According to PBEsol, Ag2CoSn (P4/nmm) (shear strain of +1.2% between the [001] and [110] directions) has a mean nearest-neighbor separation of 2.680 Å, a shortest Co–X distance (X in the first shell) of 2.568 Å and a distance from Co to its farthest first-shell neighbor of 2.888 Å.

According to PBEsol, NaLaS2 (R-3m) (under 4.5 GPa) has a Voigt–Reuss–Hill shear modulus of 31.27 GPa, a modulus of elasticity (Hill average) of 80.15 GPa, an elastic stiffness c11 of 122.5 GPa, an elastic stiffness c12 of 44.08 GPa and an elastic stiffness c13 of 45.29 GPa.

At the HSE03 level, KScTi2O6 (P4/mmm) shows a calculated lowest direct bandgap of 3.239 eV.

As measured, unstrained Ge3N4 (hexagonal) has a density of 5.25 g/cm³ (powder, 298 K). As measured, unstrained Ge3N4 (β, P63/m) has a = 8.028, c = 3.077 Å. At the PBEsol level, beta-Ge3N4 (P63/m) (under uniaxial strain of -0.75% in the [1-100] direction) shows a cell length a of 8.013 Å, a length of lattice vector c of 3.085 Å, a mass per unit volume of 5.274 g/cc, a mean nearest-neighbor separation of 1.834 Å, a shortest N–X distance (X in the first shell) of 1.830 Å and a distance from N to its farthest first-shell neighbor of 1.848 Å.

According to PET-OMat-S (machine-learned potential), IrPt3Al6 (P3m1) has a wavenumber of the lowest-lying optical phonon at the Brillouin zone centre (negative if imaginary) of 65.83 1/cm.

At the PET-MAD-S 1.6 (machine-learned potential) level, epsilon-TaN (P-62m) shows an elastic stiffness c44 of 182.9 GPa, a VRH Poisson's ratio of 0.239, a speed of sound (longitudinal, polycrystalline) of 6.011 km/s, a polycrystalline transverse sound velocity of 3.521 km/s and a θ_D from the mean sound velocity of 515.6 K.

According to PBE, ordered Mg0.2Zn0.8S0.8Se0.2 (R3m) has a cell length a of 3.915 Å, a length of lattice vector c of 48.38 Å, a mass per unit volume of 3.825 g/cc, a mean nearest-neighbor separation of 2.387 Å, a shortest Mg–X distance (X in the first shell) of 2.466 Å and a distance from Mg to its farthest first-shell neighbor of 2.499 Å.

At the LDA level, ZrVC2 (R-3m) (-3.6% uniaxial strain along [11-20], other dimensions held) shows a calculated E_gap of 0.00 eV.

According to LDA, ordered Hf0.8Zr0.2Se2 (P-3m1) (remark: doubtful: it includes the strain energy of another functional's geometry) has a formation energy of -1.33 eV/atom.

Measurements on unstrained SiO2 (P3221) find a volume of 12.55 Å³/atom (diffraction). At the PBEsol level, SiO2 (Ima2) (under biaxial strain of +1% in the (001) plane) shows a volume of 18.5 Å³/atom.

At the PBE level, Bi-V shows a density of states N(E) averaged over approximately E_F ± 0.2 eV of 0.662 states/eV per atom and a ⟨v_F⟩ of 13.69 10⁵ m/s.

According to GW (G0W0@PBE), ordered CuGa0.5Al0.5O2 (P-3m1) (under biaxial strain of +3% in the (0001) plane) has a calculated lowest direct bandgap of 3.124 eV.